First-principles data

We ran LAK on cubic V3Pt in Pm-3n and found that its mean atomic volume is 14 Å3/atom. Measurements on V3Pt (Pm-3n) find a volume of 13.89 Å³/atom (diffraction).

We ran PW91 on tetragonal ordered Sc0.5Ga0.5N in P4/mmm and found that its mean atomic volume is 11 Å3/atom.